DFT results

formula & space group & case & functional & remark & maximum zone-center phonon frequency (no LO-TO splitting) [cm⁻¹] & experimental value \\
\hline
ZnCu$_{2}$Br$_{4}$ & P-42m & - & PET-OMAD-S (machine-learned potential) & without LO-TO splitting & 206 & - \\
Zn$_{3}$BeSe$_{4}$ & I-42m & - & hybrid DFT (HSE06) & without LO-TO splitting & 475 & - \\
titanium(III) nitride & P-6m2 & - & HISS & without LO-TO splitting & 513 & - \\
AlCuPtTi & F-43m & - & MACE-MPA-0 (machine-learned potential) & without LO-TO splitting & 267 & - \\
SnAuLa & P6$_{3}$mc & +2% isotropic strain within the (0001) plane & PET-OMat-S (machine-learned potential) & without LO-TO splitting & 140 & - \\
TiSnS$_{2}$Se$_{2}$ & P3m1 & at 6 GPa & rVV10 & without LO-TO splitting & 344 & - \\
2H-WSe2 & P63/mmc & +3.6% shear strain between [11-20] and [1-100] & PET-OMAD-S+D3(BJ) (machine-learned potential) & without LO-TO splitting & 313 & unstrained WSe2 (P63/mmc): highest zone-centre phonon = 310 cm⁻¹ (resonant Raman scattering) \\
RhNaCs$_{2}$Cl$_{6}$ & Fm-3m & - & PET-OMat-S (machine-learned potential) & without LO-TO splitting & 292 & - \\
ZnW$_{2}$O$_{4}$ & Fd-3m & -1.5% isotropic strain within the (111) plane & PET-MAD-S 1.6 (machine-learned potential) & without LO-TO splitting & 716 & - \\
tantalum monosulfide & P6$_{3}$/mmc & - & BLYP & without LO-TO splitting & 339 & - \\
In$_{4}$AsPBi$_{2}$ & I-4 & +0.75% isotropic strain within the (001) plane & PET-MAD-S 1.6 (machine-learned potential) & without LO-TO splitting & 286 & - \\
chalcopyrite CuGaSe2 & I-42d & +1.5% biaxial strain in the (110) plane & PET-OMat-S+D3(BJ) (machine-learned potential) & without LO-TO splitting & 239 & unstrained CuGaSe2 (I-42d): highest zone-centre phonon = 257 cm⁻¹ (polarised infrared reflectivity) \\
GeSi$_{3}$ & C2/m & - & PET-OMat-S (machine-learned potential) & without LO-TO splitting & 493 & Si0.75Ge0.25 (diamond-type random alloy, Fd-3m): highest zone-centre phonon = 502 cm⁻¹ (film, 300 K, Raman scattering) \\
Zn$_{3}$Mg$_{2}$Se$_{4}$Te & R3m & ε_[1-100] = -3.6%, uniaxial & DFT (r2SCAN) & without LO-TO splitting & 343 & - \\
CaO2 & C2/c & -3% biaxial strain in the (001) plane & DFT (PBEsol) & without LO-TO splitting & 903 & - \\
Al$_{5}$GaNAs$_{5}$ & P3m1 & - & SevenNet-l3i5 (machine-learned potential) & without LO-TO splitting & 629 & - \\
Al$_{2}$Li$_{2}$SeS$_{3}$ & C2 & - & DFT (PBEsol) & without LO-TO splitting & 430 & - \\
InAgMg$_{2}$Se$_{4}$ & I-42m & +1.5% isotropic strain within the (100) plane & DFT (r2SCAN) & without LO-TO splitting & 277 & - \\
PdGaSn & F-43m & - & DFT (PBEsol) & without LO-TO splitting & 167 & - \\
Hf2S3Se & P-3m1 & - & rVV10 & without LO-TO splitting & 319 & - \\
Mg$_{4}$NaSb$_{3}$ & P4/mmm & at 2 GPa & MACE-MPA-0 (machine-learned potential) & without LO-TO splitting & 260 & - \\
CoAgSe$_{2}$ & I-42d & - & MACE-MPA-0 (machine-learned potential) & without LO-TO splitting & 234 & - \\
TaSi & Pnma & - & SevenNet-0 (machine-learned potential) & without LO-TO splitting & 383 & - \\
PdGe & P213 & - & DFT (r2SCAN) & without LO-TO splitting & 166 & - \\
HgMgSe$_{2}$ & P3m1 & - & DFT (r2SCAN) & without LO-TO splitting & 297 & - \\
Pd$_{4}$Mo & I4/m & +3% biaxial strain in (001), no Poisson relaxation & MEAM (force field) & without LO-TO splitting & 180 & - \\
MoCaN$_{2}$ & P6$_{3}$/mmc & - & SOGGA11 & without LO-TO splitting & 764 & - \\
Hg$_{3}$Cd$_{2}$Te$_{5}$ & I-4m2 & - & DFT (r2SCAN) & without LO-TO splitting & 152 & - \\
SnCdK$_{2}$Br$_{6}$ & R3 & - & DFT (PBEsol) & without LO-TO splitting & 157 & - \\
Zn$_{3}$AgRh$_{2}$ & P4/mmm & - & hybrid DFT (HSE06) & without LO-TO splitting & 218 & - \\
palladium diselenide & P2$_{1}$/c & - & optB88-vdW & without LO-TO splitting & 231 & PdSe2 (orthorhombic puckered pentagonal layered, Pbca): highest zone-centre phonon = 271.5 cm⁻¹ (300 K, Raman) \\
GaCa$_{3}$O & Pm-3m & +1.6% isotropic strain within the (001) plane & DFT (r2SCAN) & doubtful: the k-mesh, or the interpolation on it, may be too coarse; without LO-TO splitting & 337 & - \\